Fe₃VN (space group P4/mmm) by r2SCAN → volume per atom 10.9 A^3/atom
B₂PN (space group I4̄2d) by r2SCAN → mass density 3.21 g/cm3, signed distance to the hull of all other phases (positive above) 470 meV/atom, cohesion energy 5.60 eV/atom
EuTcH8 (space group C2/m) by r2SCAN → site magnetic moment (max.) 6.68 μB, μ_0M 0.97 T, energy advantage of parallel spin alignment over the best alternative arrangement 1 meV per magnetic atom
Li₂KP (space group Pmmn) by HSE06 → formation enthalpy -0.62 eV/atom
tetragonal scheelite bismuth orthovanadate by r2SCAN → formation enthalpy -2.12 eV/atom
Os₄V₃Li (space group Im3̄m) by r2SCAN → volume per atom 13.2 A^3/atom
AlTi₂B₆ (space group P6/mmm) by r2SCAN → net magnetic moment μ 0.00 μ_B/atom
Mn2TiO6 (space group P1) by r2SCAN+rVV10 → volume per atom 9.6 A^3/atom
AuYGe (space group P6₃mc) by r2SCAN → computed E_gap 0.00 eV [experimental value: band gap = 0 eV (a metal, no gap)]
W2P (space group P4/nmm), no spin by PBE → volume per atom 14.9 A^3/atom
K₄V₂O₇ (tetrapotassium divanadate) (space group C2) by HSE06 → computed minimum direct energy gap 5.18 eV
LiCrSe2 (space group Fd-3m) by PBE → site magnetic moment (max.) 2.87 μB, μ_0M 0.47 T, energy advantage of parallel spin alignment over the best alternative arrangement 7 meV per magnetic atom